Ba2PdCuP2 in Amm2 by PBEsol -> volume 23.0 Å³ per atom
trigonal Mg2Al2Te4Se in P-3m1, #164, +0.5% uniaxial strain along [1-100] by r2SCAN+D3(BJ) -> volume 28.4 Å³ per atom
tetragonal Ti8Fe2ZnCd in I4/mmm, #139, +1.5% uniaxial strain along [001] by HISS -> volume 15.6 Å³ per atom
Fe2BiSbO8 in Immm by PBEsol (remark: not the ground state; doubtful) -> volume 11.2 Å³ per atom
tetragonal FeCo3Ga4 in P4/mmm, #123 by HISS (remark: doubtful) -> volume 13.3 Å³ per atom
hexagonal TiAg3 in P6_3/mmc, #194, +1% biaxial strain in the (0001) plane by MACE-MPA-0 (machine-learned potential) -> volume 17.8 Å³ per atom
orthorhombic auric oxide in Fdd2, #43 by WC -> volume 13.0 Å³ per atom [experiment: volume = 12.95 Å³/atom (diffraction)]
tetragonal ordered Sn0.125Si0.875 in P-4m2, #115, +1.2% biaxial strain in the (001) plane by GFN1-xTB (tight binding) -> volume 23.3 Å³ per atom